formula  space group  case  method  B0 [GPa]  lab value
LiInSi  F-43m  -  DFT (PBEsol)  55  -
Cl3HLi4  No. 221  -  DFT (PBEsol)  35  -
wurtzite zinc oxide  No. 186  -  DFT (PBEsol)  147  bulk modulus 139.4 GPa (wurtzite)
antiperovskite CdNNi3  -  -  DFT (PBEsol)  212  -
AlCWZr  No. 186  -  MACE-MPA-0 (machine-learned potential)  154  -
C3HfTa2  No. 164  -  r2SCAN meta-GGA  307  -
C15 Mo2Zr  -  -  PET-OMAD-S (machine-learned potential)  177  bulk modulus 200.4 GPa (C15 Laves, polycrystal, sample with 5% Mo, corrected for porosity, ultrasonic pulse-echo)
BNbTi  No. 156  -  DFT (PBEsol)  146  -
AlSb  F-43m  +1% biaxial strain in the (001) plane  DFT (PBEsol)  52  unstrained AlSb (4-coordinated, F-43m): bulk modulus 57.3 GPa
B1 lithium hydride  -  -  DFT (PBE)  36  bulk modulus 32 GPa (polycrystal, 298 K, 7Li isotope, Voigt average of single-crystal constants, ultrasound)
NTiW  No. 129  -  PET-MAD-S 1.6 (machine-learned potential)  218  -
alpha-magnesium bismuthide  -  -  DFT (PBE)  37  bulk modulus 37 GPa (trigonal CaAl2Si2-type, 300 K, equation of state fit to powder XRD)
C2MoW  No. 164  -  DFT (PBEsol)  382  Mo0.5W0.5C (alloy, P-6m2): bulk modulus 399.9 GPa (in situ high-pressure XRD)
AsIn2P  No. 156  -  DFT (PBEsol)  60  -
Föppl-structure lithium peroxide  -  -  DFT (PBEsol)  79  bulk modulus 94.77 GPa (powder, synchrotron XRD in a diamond anvil cell to 57 GPa)
sellaite (magnesium fluoride)  -  P = 3 GPa  DFT (PBEsol)  115  MgF2 (P42/mnm) at ambient pressure: bulk modulus 99.1 GPa
H2Sn  No. 139  -  DFT (PBEsol)  49  -
N2VZr  No. 166  -  PET-OMAD-S (machine-learned potential)  271  -
AlNbNiRu  No. 99  -  MACE-MPA-0 (machine-learned potential)  193  -
lead  No. 225  P = 2 GPa  PET-OMAD-S (machine-learned potential)  49  Pb (fcc (cF4), Fm-3m) at ambient pressure: bulk modulus 42 GPa (powder, 300 K, energy-dispersive XRD in diamond-anvil cell)
B1 silver bromide  -  P = 6 GPa  DFT (PBEsol)  83  AgBr (rock salt, Fm-3m) at ambient pressure: bulk modulus 40.5 GPa (single crystal, 300 K, adiabatic, from single-crystal elastic constants, ultrasonic pulse)
antifluorite Li2S  Fm-3m  +1.5% biaxial strain in the (110) plane  DFT (PBEsol)  39  unstrained Li2S (Fm-3m): bulk modulus 41 GPa
GaNbRhRu  No. 99  -  PET-OMat-S (machine-learned potential)  203  -
Ti3W3Al2  R32  -  PET-OMat-S (machine-learned potential)  164  -
titanium aluminide  No. 141  -  DFT (PBEsol)  118  TiAl (γ, P4/mmm): bulk modulus 111 GPa
Al4P3As  R3m  -  PET-MAD-S 1.6 (machine-learned potential)  77  -
As2BGa  No. 160  -1.5% (0001) biaxial strain  DFT (PBEsol)  101  -
AgAlCuIr  No. 156  -  PET-MAD-S 1.6 (machine-learned potential)  147  -
W  Im-3m  -  DFT (PBEsol)  326  bulk modulus 311 GPa (bcc, single crystal, 300 K, adiabatic)
Cd2HgS3  No. 44  -  PET-OMAD-S (machine-learned potential)  60  -
zinc-blende indium arsenide  -  -  DFT (PBEsol)  56  bulk modulus 60 GPa (zincblende)
AgRhRu2  No. 156  -  r2SCAN meta-GGA  225  -